First-principles data

crystal  space group  system  theory  calculated band gap [eV]  expt.
Ge$_{2}$ZrSiO$_{6}$  Pmm2  -  PBEsol  1.63  -
Sn$_{4}$PbSe$_{5}$  I4/mmm  +1.5% uniaxial strain along [100]  PBEsol  0.00  -
Ge$_{5}$S$_{2}$Se$_{3}$  Immm  at 2 GPa  optB86b-vdW  0.00  -
MoSSe  -  atomically thin sheet, +0.5% biaxial strain in its plane  r2SCAN  1.48  -
BiGa$_{4}$As$_{2}$Sb  Pmm2  -  PBEsol  0.00  -
MgNaBO$_{3}$  C2/c  -  HSE06@PBE  5.72  -
Co3NiSi4  R3  -1.5% uniaxial strain along [1-100]  PBEsol  0.00  -
PdPt$_{3}$GeSi$_{3}$  Pm  +1% biaxial strain in the (010) plane  r2SCAN  0.00  -
yttrium orthoaluminate  R-3c  -  LAK  5.80  -
BN  P-6m2  +2% biaxial strain in the (0001) plane  GW (G₀W₀@PBE)  5.81  unstrained BN (P-6m2): optical gap 6.04 eV (deep-UV cryogenic micro-photoluminescence of the exciton)
B20 CoGe  P213  +5.4% shear strain between [001] and [110]  revTPSS  0.00  unstrained CoGe (P213): band gap 0 eV (metallic, no gap)
cubic PbHfO3  Pm-3m  -  PBEsol+U  2.39  PbHfO3 (perovskite, Pbam): band gap 3.4 eV (optical measurement)